optB86b-vdW run on ZrSi2 (Cmcm) finished: elastic modulus C33 = 281 GPa, elastic modulus C44 = 106 GPa, elastic modulus C66 = 110 GPa
revPBE+D3 run on skutterudite rhodium triarsenide finished: elastic modulus C33 = 248 GPa, elastic modulus C44 = 74.1 GPa, elastic modulus C66 = 74.1 GPa
vdW-DF2 run on rock-salt strontium monotelluride finished: elastic modulus C33 = 71.6 GPa, elastic modulus C44 = 15.3 GPa, elastic modulus C66 = 15.3 GPa
revPBE+D3 run on BaV2O6·H2O (#19) finished: elastic modulus C33 = 34.4 GPa, elastic modulus C44 = 14.5 GPa, elastic modulus C66 = 25.6 GPa
HSE06+D3 run on PbFeO4B (#62) finished: elastic modulus C33 = 122 GPa, elastic modulus C44 = 74.5 GPa, elastic modulus C66 = 50.3 GPa
BEEF-vdW run on EuF2 (Fm-3m) finished: elastic modulus C33 = 103 GPa, elastic modulus C44 = 24.4 GPa, elastic modulus C66 = 24.4 GPa; vs measured: C44 29.91 GPa (single crystal)
DFT-PBEsol run on hexagonal chromium(I) hydride finished: elastic modulus C33 = 510 GPa, elastic modulus C44 = 208 GPa, elastic modulus C66 = 145 GPa
revTPSS run on B2 AgMg finished: elastic modulus C33 = 90.7 GPa, elastic modulus C44 = 56.9 GPa, elastic modulus C66 = 56.9 GPa; vs measured: C44 47.55 GPa (single crystal, 300 K, ultrasonic pulse-echo)
DFT-PBEsol run on magnesium monoxide (MgO) finished: elastic modulus C33 = 293 GPa, elastic modulus C44 = 144 GPa, elastic modulus C66 = 144 GPa; vs measured: C44 156.13 GPa (single crystal, 298 K)
vdW-DF3-opt2 run on BiPdEr (#216) finished: elastic modulus C33 = 137 GPa, elastic modulus C44 = 41.5 GPa, elastic modulus C66 = 41.5 GPa
r2SCAN+D3 run on perovskite potassium trifluoronickelate finished: elastic modulus C33 = 178 GPa, elastic modulus C44 = 39.4 GPa, elastic modulus C66 = 39.4 GPa
revTPSS run on cubic CsPbCl3 (Pm-3m) finished: elastic modulus C33 = 52.1 GPa, elastic modulus C44 = 4.9 GPa, elastic modulus C66 = 4.9 GPa; vs measured: C44 5.04 GPa (by ultrasound)
revPBE+D3 run on eta-TiNi3 (P63/mmc) finished: elastic modulus C33 = 424 GPa, elastic modulus C44 = 101 GPa, elastic modulus C66 = 122 GPa
DFT (LDA) run on lithium azide (LiN3) (#12) finished: elastic modulus C33 = 165 GPa, elastic modulus C44 = 10.2 GPa, elastic modulus C66 = 27.2 GPa
r2SCAN+D4 run on filled skutterudite CeFe4P12 (Im-3) finished: elastic modulus C33 = 385 GPa, elastic modulus C44 = 142 GPa, elastic modulus C66 = 142 GPa
r2SCAN0 run on Cr3Si-type trimolybdenum silicide finished: elastic modulus C33 = 551 GPa, elastic modulus C44 = 137 GPa, elastic modulus C66 = 137 GPa; vs measured: C44 130 GPa (single crystal, nanoindentation)
PBE+D3 run on zinc-blende CdS (F-43m) finished: elastic modulus C33 = 70.1 GPa, elastic modulus C44 = 24.3 GPa, elastic modulus C66 = 24.3 GPa
HSE06+D3 run on B1 caesium hydride finished: elastic modulus C33 = 30.4 GPa, elastic modulus C44 = 5.2 GPa, elastic modulus C66 = 5.2 GPa
AM05 run on V2FeO4 (#227) finished: elastic modulus C33 = 234 GPa, elastic modulus C44 = 53.9 GPa, elastic modulus C66 = 53.9 GPa
revTPSS run on hexaboron monoxide (B6O) (#166) finished: elastic modulus C33 = 467 GPa, elastic modulus C44 = 177 GPa, elastic modulus C66 = 230 GPa
revTPSS run on Al2SiO4(OH)2 (Pnma) finished: elastic modulus C33 = 273 GPa, elastic modulus C44 = 110 GPa, elastic modulus C66 = 96.0 GPa
MS2 run on CoSb3 (Im-3) finished: elastic modulus C33 = 203 GPa, elastic modulus C44 = 54.7 GPa, elastic modulus C66 = 54.7 GPa
AM05 run on orthorhombic calcium metastannate finished: elastic modulus C33 = 245 GPa, elastic modulus C44 = 71.9 GPa, elastic modulus C66 = 90.5 GPa
DFT-HSE06 run on AlNb4C3 (#194) finished: elastic modulus C33 = 374 GPa, elastic modulus C44 = 179 GPa, elastic modulus C66 = 168 GPa